Calculated properties

Formula & Symmetry & Case & Method & Remark & Result & lab value \\
\hline
SrMnSb & P4/nmm & at 4.5 GPa & r2SCAN & - & elastic constant C13 39.36 GPa; elastic constant C33 110.2 GPa; elastic constant C44 26.26 GPa; largest spin moment on one atom 4.101 μB; Poisson's ratio (Hill average) 0.274; longitudinal speed of sound in a polycrystal 4.345 km/s & - \\
CaLaPTe & R3m & - & PBEsol & - & elastic constant C13 37.62 GPa; elastic constant C33 83.01 GPa; elastic constant C44 40.06 GPa; Poisson's ratio (Hill average) 0.251; longitudinal speed of sound in a polycrystal 4.500 km/s; transverse speed of sound in a polycrystal 2.594 km/s & - \\
Ta$_3$RhFe$_2$Al$_3$ & P-62m & at the lattice parameters of Hf$_3$RhFe$_2$Al$_3$ & r2SCAN & - & elastic constant C13 98.99 GPa; elastic constant C33 141.4 GPa; elastic constant C44 102.3 GPa; largest spin moment on one atom 1.751 μB; Poisson's ratio (Hill average) 0.272; longitudinal speed of sound in a polycrystal 4.488 km/s & - \\
IrTeF & P3m1 & - & r2SCAN+D3(BJ) & - & elastic constant C13 38.23 GPa; elastic constant C33 50.91 GPa; elastic constant C44 22.90 GPa; Poisson's ratio (Hill average) 0.289 & - \\
Bi$_2$Sb$_4$O$_8$BrCl & I4/mmm & at the lattice parameters of In$_2$Sb$_4$O$_8$BrCl & r2SCAN & - & elastic constant C13 61.96 GPa; elastic constant C33 126.7 GPa; elastic constant C44 44.98 GPa; Poisson's ratio (Hill average) 0.297; longitudinal speed of sound in a polycrystal 4.814 km/s; transverse speed of sound in a polycrystal 2.586 km/s & - \\
TlAgPtF6 & P312 & - & r2SCAN & - & elastic constant C13 21.06 GPa; elastic constant C33 19.12 GPa; elastic constant C44 11.71 GPa; Poisson's ratio (Hill average) 0.412; longitudinal speed of sound in a polycrystal 2.278 km/s; transverse speed of sound in a polycrystal 0.881 km/s & - \\
Cr$_2$AlN & P6$_3$/mmc & - & PBEsol & - & elastic constant C13 157.6 GPa; elastic constant C33 393.8 GPa; elastic constant C44 88.62 GPa; largest spin moment on one atom 0.245 μB; Poisson's ratio (Hill average) 0.283; longitudinal speed of sound in a polycrystal 7.526 km/s & - \\
YTaN$_2$O & P4mm & at 10 GPa & HSE06 & - & elastic constant C13 145.0 GPa; elastic constant C33 238.0 GPa; elastic constant C44 42.71 GPa; Poisson's ratio (Hill average) 0.340; longitudinal speed of sound in a polycrystal 5.989 km/s; transverse speed of sound in a polycrystal 2.948 km/s & - \\
RbZnCoH$_6$ & P312 & - & PBEsol & - & elastic constant C13 16.54 GPa; elastic constant C33 59.32 GPa; elastic constant C44 9.13 GPa; Poisson's ratio (Hill average) 0.310; longitudinal speed of sound in a polycrystal 4.215 km/s; transverse speed of sound in a polycrystal 2.212 km/s & - \\
MgCo$_2$Pb & P4/mmm & at the lattice parameters of MgCo$_2$Sn & PBEsol & - & elastic constant C13 148.4 GPa; elastic constant C33 230.8 GPa; elastic constant C44 100.0 GPa; largest spin moment on one atom 0.000 μB; Poisson's ratio (Hill average) 0.305; longitudinal speed of sound in a polycrystal 5.024 km/s & - \\
UCu$_2$Si$_2$ & I4/mmm & - & PBEsol & - & elastic constant C13 114.5 GPa; elastic constant C33 216.3 GPa; elastic constant C44 89.53 GPa; largest spin moment on one atom 1.900 μB; Poisson's ratio (Hill average) 0.271; longitudinal speed of sound in a polycrystal 5.190 km/s & ordered moment = 2 μB (for U, neutron powder diffraction) \\
MnCo$_2$Pd$_9$ & P4/mmm & - & PBEsol & - & elastic constant C13 165.9 GPa; elastic constant C33 255.7 GPa; elastic constant C44 107.6 GPa; largest spin moment on one atom 3.890 μB; Poisson's ratio (Hill average) 0.330; longitudinal speed of sound in a polycrystal 5.148 km/s & - \\
HgZn$_4$S$_3$Se$_2$ & I-4m2 & - & PBEsol & - & elastic constant C13 58.68 GPa; elastic constant C33 93.38 GPa; elastic constant C44 36.94 GPa; Poisson's ratio (Hill average) 0.326; longitudinal speed of sound in a polycrystal 4.386 km/s; transverse speed of sound in a polycrystal 2.227 km/s & - \\
Nb2Al & I4/mmm & on the lattice of Nb2In & r2SCAN & - & elastic constant C13 57.00 GPa; elastic constant C33 131.4 GPa; elastic constant C44 64.13 GPa; Poisson's ratio (Hill average) 0.281; longitudinal speed of sound in a polycrystal 5.132 km/s; transverse speed of sound in a polycrystal 2.830 km/s & - \\
La$_3$CuZrS$_7$ & P6$_3$ & - & r2SCAN & - & elastic constant C13 49.28 GPa; elastic constant C33 67.43 GPa; elastic constant C44 15.89 GPa; Poisson's ratio (Hill average) 0.366; longitudinal speed of sound in a polycrystal 4.150 km/s; transverse speed of sound in a polycrystal 1.908 km/s & - \\
Mg$_2$SnS$_4$ & I-42m & - & SG4 & - & elastic constant C13 25.64 GPa; elastic constant C33 34.19 GPa; elastic constant C44 21.34 GPa; Poisson's ratio (Hill average) 0.315; longitudinal speed of sound in a polycrystal 3.869 km/s; transverse speed of sound in a polycrystal 2.010 km/s & - \\
Mg$_2$CdZn$_2$O$_5$ & I-4m2 & - & PBEsol & - & elastic constant C13 115.2 GPa; elastic constant C33 145.7 GPa; elastic constant C44 53.54 GPa; Poisson's ratio (Hill average) 0.373; longitudinal speed of sound in a polycrystal 5.961 km/s; transverse speed of sound in a polycrystal 2.682 km/s & - \\
Fe2WCSn & P4/mmm & on the lattice of Fe2CrCSn & HSE06 & - & elastic constant C13 30.36 GPa; elastic constant C33 368.6 GPa; elastic constant C44 74.65 GPa; largest spin moment on one atom 2.687 μB; Poisson's ratio (Hill average) 0.220; longitudinal speed of sound in a polycrystal 4.959 km/s & - \\
HfRh$_2$Cu & P4/mmm & - & r2SCAN & - & elastic constant C13 180.7 GPa; elastic constant C33 290.1 GPa; elastic constant C44 115.1 GPa; Poisson's ratio (Hill average) 0.313; longitudinal speed of sound in a polycrystal 5.090 km/s; transverse speed of sound in a polycrystal 2.657 km/s & - \\
Mn4NiC2As & P-6m2 & - & r2SCAN & - & elastic constant C13 93.92 GPa; elastic constant C33 170.2 GPa; elastic constant C44 80.57 GPa; largest spin moment on one atom 2.736 μB; Poisson's ratio (Hill average) 0.286; longitudinal speed of sound in a polycrystal 5.753 km/s & - \\
lithium orthoantimonate & I4/mmm & - & vdW-DF2 & - & elastic constant C13 43.48 GPa; elastic constant C33 76.62 GPa; elastic constant C44 78.63 GPa; Poisson's ratio (Hill average) 0.170; longitudinal speed of sound in a polycrystal 6.285 km/s; transverse speed of sound in a polycrystal 3.962 km/s & - \\
Li2ThBi2 & P-3m1 & - & PBEsol & - & elastic constant C13 24.63 GPa; elastic constant C33 62.08 GPa; elastic constant C44 18.67 GPa; Poisson's ratio (Hill average) 0.266; longitudinal speed of sound in a polycrystal 2.927 km/s; transverse speed of sound in a polycrystal 1.653 km/s & - \\
Ru$_2$CoPt$_4$Al & P4/mmm & - & PBEsol & not the ground state & elastic constant C13 196.8 GPa; elastic constant C33 382.1 GPa; elastic constant C44 145.1 GPa; largest spin moment on one atom 1.811 μB; Poisson's ratio (Hill average) 0.300; longitudinal speed of sound in a polycrystal 5.190 km/s & - \\
Sc$_2$YS & R-3m & - & PBEsol & - & elastic constant C13 31.56 GPa; elastic constant C33 131.5 GPa; elastic constant C44 18.45 GPa; Poisson's ratio (Hill average) 0.301; longitudinal speed of sound in a polycrystal 5.059 km/s; transverse speed of sound in a polycrystal 2.699 km/s & - \\
LiCdBN$_2$ & I-4m2 & - & r2SCAN & - & elastic constant C13 70.82 GPa; elastic constant C33 148.8 GPa; elastic constant C44 9.78 GPa; Poisson's ratio (Hill average) 0.393; longitudinal speed of sound in a polycrystal 5.496 km/s; transverse speed of sound in a polycrystal 2.308 km/s & - \\
Cu$_2$Cr$_3$VS$_8$ & R-3m & - & PBEsol & - & elastic constant C13 77.17 GPa; elastic constant C33 146.6 GPa; elastic constant C44 32.23 GPa; largest spin moment on one atom 2.563 μB; Poisson's ratio (Hill average) 0.345; longitudinal speed of sound in a polycrystal 5.982 km/s & - \\
magnesium scandium sulfide & R-3m & - & r2SCAN+D3(BJ) & - & elastic constant C13 34.00 GPa; elastic constant C33 35.31 GPa; elastic constant C44 8.48 GPa; Poisson's ratio (Hill average) 0.375 & - \\
ZrPd$_2$In & P4/mmm & - & vdW-DF-cx & - & elastic constant C13 106.5 GPa; elastic constant C33 173.8 GPa; elastic constant C44 38.92 GPa; Poisson's ratio (Hill average) 0.373; longitudinal speed of sound in a polycrystal 4.331 km/s; transverse speed of sound in a polycrystal 1.950 km/s & - \\
PbZrN$_2$ & R-3m & - & r2SCAN & - & elastic constant C13 77.85 GPa; elastic constant C33 317.5 GPa; elastic constant C44 76.02 GPa; Poisson's ratio (Hill average) 0.244; longitudinal speed of sound in a polycrystal 5.617 km/s; transverse speed of sound in a polycrystal 3.268 km/s & - \\
TaCoNi$_2$ & P4/mmm & - & PBEsol & - & elastic constant C13 183.2 GPa; elastic constant C33 393.6 GPa; elastic constant C44 150.9 GPa; Poisson's ratio (Hill average) 0.285; longitudinal speed of sound in a polycrystal 5.809 km/s; transverse speed of sound in a polycrystal 3.183 km/s & - \\
Ti$_2$GeN & R-3m & - & PBEsol & - & elastic constant C13 120.7 GPa; elastic constant C33 298.4 GPa; elastic constant C44 41.81 GPa; Poisson's ratio (Hill average) 0.359; longitudinal speed of sound in a polycrystal 6.407 km/s; transverse speed of sound in a polycrystal 3.002 km/s & - \\
Cs2Rb2Mg4Sb3As & I4mm & - & PBEsol & - & elastic constant C13 12.07 GPa; elastic constant C33 25.89 GPa; elastic constant C44 8.52 GPa; Poisson's ratio (Hill average) 0.238; longitudinal speed of sound in a polycrystal 3.047 km/s; transverse speed of sound in a polycrystal 1.788 km/s & - \\